| compound | symmetry | system | theory | remark | result | experiment |
|---|---|---|---|---|---|---|
| Cu3Au-type Pt3Zr | - | - | r2SCAN | - | density of states within about 0.2 eV of the Fermi level 0.158 states/eV per atom; mean Fermi velocity 3.885 10⁵ m/s | - |
| InZrMg2 | P4/mmm, No. 123 | - | TM | - | volume 22 Å³ per atom | - |
| AlRh2W | I4/mmm, No. 139 | - | HSE06 | doubtful: it includes the strain energy of another functional's geometry | energy of formation -0.5 eV per atom | - |
| AlCdScO4 | R3m, No. 160 | - | rVV10 | doubtful: it includes the strain energy of another functional's geometry | energy of formation -2.8 eV per atom | - |
| inverse perovskite SnSr3O | - | -0.8% uniaxial strain along [001] | HSE06 | - | energy relative to the unstrained cell 0.582 meV/atom; uniaxial stress, positive in tension -0.993 GPa | - |
| AlZnSm2 | P4/mmm, No. 123 | - | PBEsol | - | energy of formation -0.3 eV per atom | - |
| Cd2ZnBeSe4 | P-42m, No. 111 | - | HSE06 | doubtful: it includes the strain energy of another functional's geometry | energy of mixing from BeZn3Se4 and BeCd3Se4 in the P-43m structure 11.83 meV/atom | - |
| rock-salt SnTe | Fm-3m, No. 225 | - | r2SCAN | - | volume 32 Å³ per atom | volume 31.11 Å³/atom (diffraction) |
| Be2TeSe | Cmmm | - | HSE06 | - | calculated band gap 3.1 eV | - |
| AgTeF6 | Fm-3m, No. 225 | - | HSE06 | - | density of states within about 0.2 eV of the Fermi level 0.162 states/eV per atom | - |
| AlBiO3 | C2/m | +2% biaxial strain in the (001) plane | HSE06 | - | longest distance from O to its first shell of neighbours 2.076 Å; strain normal to the (001) plane -1.604 % | - |
| L12 Mn3Ge | - | -2.4% uniaxial strain along [001] | r2SCAN | without LO-TO splitting | top optical phonon 277 cm⁻¹ | - |
| In2YCsI4Br2 | P1, No. 1 | +2% uniaxial strain along [001], other dimensions held | HSE06 | - | calculated smallest direct gap 3.167 eV | - |
| Sr4SbTe2Cl | I4/mmm, No. 139 | - | SevenNet-0+D3(BJ) (machine-learned potential) | - | volume 35 Å³ per atom | - |
| Zn7S4TeSe2 | Cm, No. 8 | - | r2SCAN | - | volume 22 Å³ per atom | - |
| Al4ScY | F-43m, No. 216 | - | PBEsol | - | lowest optical phonon at the zone centre (negative if imaginary) 175.9 cm⁻¹; electron-phonon coupling constant λ 0.312; electrons' mean free path at 300 K 6.965 nm | - |